{"compound": "CN4Ti4W", "space_group": "P3m1", "method": "DFT-LDA", "magnetization M [μ_B/atom]": 0.0}
{"compound": "Br2Fe2O5Sr3", "space_group": "I4/mmm", "system": "+1.5% biaxial strain parallel to (001)", "method": "r2SCAN+rVV10", "remark": "not the ground state", "magnetization M [μ_B/atom]": 0.8}
{"compound": "Bi2Mn2O3Se2", "space_group": "I4/mmm", "system": "+2% [100] uniaxial strain", "method": "DFT-LDA", "remark": "not the ground state", "magnetization M [μ_B/atom]": 0.9}
{"compound": "tetrataenite (FeNi)", "system": "9 GPa", "method": "DFT (PBE)", "magnetization M [μ_B/atom]": 1.6, "experiment": "Fe0.5Ni0.5 (alloy, Fm-3m) at ambient pressure: saturation moment per atom = 1.65 μB (magnetisation)"}
{"compound": "As4CsFe4Rb", "space_group": "Cmmm", "system": "-3.6% biaxial strain parallel to (100)", "method": "DFT-LDA", "magnetization M [μ_B/atom]": 0.3}
{"compound": "O3TiV", "space_group": "R-3", "system": "+2% equibiaxial strain in (0001), other strain components zero", "method": "DFT (PBE)", "remark": "not the ground state", "magnetization M [μ_B/atom]": 0.3}
{"compound": "FeNi3B2", "space_group": "Fmm2", "system": "+3% uniaxial strain along [010]", "method": "DFT (PBEsol)", "remark": "not the ground state", "magnetization M [μ_B/atom]": 0.4}
{"compound": "Al6Fe6Y", "space_group": "Immm", "method": "DFT (PBE)", "magnetization M [μ_B/atom]": 0.8}
{"compound": "MgCdCo4O6", "space_group": "P3m1", "method": "PW91", "magnetization M [μ_B/atom]": 1.0}
{"compound": "CdMnSe2", "space_group": "Cm", "system": "+2.25% uniaxial strain along [001]", "method": "r2SCAN meta-GGA", "magnetization M [μ_B/atom]": 0.0}
{"compound": "Mg2MnO6Ti", "space_group": "P4/mmm", "method": "DFT (PBEsol)", "remark": "not the ground state", "magnetization M [μ_B/atom]": 0.3}
{"compound": "Au2FeO4Sc", "space_group": "C2/m", "method": "PBE0", "magnetization M [μ_B/atom]": 0.0}
{"compound": "TiVS2Se2", "space_group": "P2/m", "method": "DFT-LDA", "magnetization M [μ_B/atom]": 0.0}
{"compound": "BiFeMoP", "space_group": "P3m1", "system": "shear strain of +1.12% between the [0001] and [1-100] directions", "method": "DFT (PBEsol)", "magnetization M [μ_B/atom]": 0.3}
{"compound": "AlGd2Ge6", "space_group": "C2/m", "method": "PBE+U", "magnetization M [μ_B/atom]": 0.0}
{"compound": "CoFe2Ni", "space_group": "R3m", "method": "DFT (PBE)", "magnetization M [μ_B/atom]": 1.9}